Computed values

Formula, Space group, Theory, Result, measured
NdPt2, Fd-3m, PBE+D3, cell volume per atom 19.2 Å³ per atom, volume 18.98 Å³/atom (diffraction)
smithsonite (zinc carbonate), R-3c, optB86b-vdW, a 4.682 Å; unit cell dimension c 14.958 Å, "a = 4.653, c = 15.025 Å (calcite type (smithsonite), 299 K, X-ray diffraction)"
YCo3B2, P6/mmm, r2SCAN, ΔE_f -0.40 eV atom⁻¹, -
indium(III) chloride, C2/m, revTPSS, a 6.530 Å; cell parameter along the b axis 11.308 Å; unit cell dimension c 7.727 Å; interaxial angle β 105.50 degrees, "a = 6.415, b = 11.09, c = 6.292 Å (229.99 K, X-ray diffraction, on the paper's own axes)"